Calculated properties

| formula | symmetry | system | measured | method | remark | calculated band gap E_g [eV] |
|---|---|---|---|---|---|---|
| ZnAl2SiP4 | I-42m | - | - | r2SCAN+SOC | - | 1.75 |
| K2CdF6 | No. 225 | in the unit cell of Rb2CdF6 | - | HSE06 | doubtful: a missing or small moment may come from starting with too little spin, or none | 0.00 |
| Lu2In | P63/mmc | - | - | PBEsol+U | - | 0.00 |
| YZrAl | No. 129 | - | - | HSE12s+SOC | - | 0.00 |
| WMoSiGe3 | No. 8 | uniaxial strain ε = +0.5% along [100] | - | SCAN | - | 0.00 |
| Ca6SeTe2S3 | No. 5 | - | - | HSE06 | - | 2.49 |
| Sn3S5Se | No. 156 | - | - | HISS | - | 0.75 |
| AlB3P4 | No. 160 | - | - | HSE06 | - | 0.49 |
| InGa2AlAs4 | No. 25 | - | - | HSE06 | - | 1.29 |
| MgZnO2 | No. 26 | - | Mg0.5Zn0.5O (alloy): band gap 4.5 eV (film, metastable solid solution) | Hartree-Fock | - | 12.39 |
| Au3TaSe4 | No. 215 | - | - | LDA | - | 0.33 |
| rutile GeO2 | No. 136 | (110) plane strained biaxially by -1.5% | unstrained GeO2 (rutile, P42/mnm): band gap 4.68 eV (10 K, optical absorption) | TPSSh | - | 3.43 |